| Formula | Symmetry | Case | Theory | Theoretical Eg [eV] | experimental value |
|---|---|---|---|---|---|
| Ta5In3 | Cmmm | on the lattice of Zr5In3 | PBEsol | 0.00 | - |
| orthorhombic AlGaPAs | Pmm2 | (100) biaxial strain, ε = +0.75% | DD-RSH-CAM | 1.82 | - |
| BaCd2P2 | P-3m1 | +1.5% biaxial strain in the (11-20) plane | HSE06@PBE | 1.24 | unstrained BaCd2P2 (P-3m1): band gap 1.46 eV (powder, photoluminescence) |
| monoclinic W₂N₃Cl₃ | Pm | - | OFR2 | 0.61 | - |
| tetragonal Ga₂CuPd | P4/mmm | - | r2SCAN | 0.00 | - |
| HgZnSi2O6 | P3m1 | - | LDA | 0.00 | - |
| Al5P2AsSb2 | Imm2 | at 1.5 GPa | r2SCAN | 1.20 | - |
| tetragonal Al₂ZnLaSi | I4mm | - | r2SCAN | 0.00 | - |
| In2TiSe3 | P21/m | - | TM | 0.00 | - |
| Pd2AgSn | P4/mmm | - | HSE06 | 0.00 | - |
| trigonal Zn₆IrEuBa | P3m1 | lattice parameters set to BaCaIrZn₆ values | HISS | 0.00 | - |
| Mn3Co | P-4m2 | - | BEEF-vdW | 0.00 | - |
| trigonal Al₃ScS₄F₄ | P3m1 | - | rVV10 | 3.10 | - |
| As2S3 | P-1 | +2% biaxial strain in the (001) plane | HSE06+D3 | 2.81 | unstrained As2S3 (amorphous): optical gap 2.41 eV (295 K, Tauc plot) |
| trigonal Sb₄TeSe₃Cl₄ | P3m1 | - | LDA | 0.63 | - |
| tetragonal BiNiAu₅ | P4/mmm | - | HSE06 | 0.00 | - |
| YAgSSe | P21 | at 2 GPa | DD-r2SCANH | 2.05 | - |
| trigonal PtSnHfTe₆ | P3m1 | - | TM | 0.00 | - |
| rhombohedral Ga₂InBSb₄ | R3m | external pressure of 1 GPa | HISS | 0.00 | - |
| tetragonal Ga₂Au₂Sr | P4/nmm | external pressure of 1 GPa | r2SCAN | 0.00 | - |
| trigonal W₇Ta₂ | P3̄m1 | - | PBEsol | 0.00 | - |
| cubic carbon diselenide | Pa3̄ | - | HISS | 3.40 | - |
| monoclinic C₆H₁₈BGaO | P2₁/c | external pressure of 2 GPa | HSE06+D3 | 7.19 | - |
| hexagonal V₄C₂SnGe | P6̄m2 | - | HSE06 | 0.00 | - |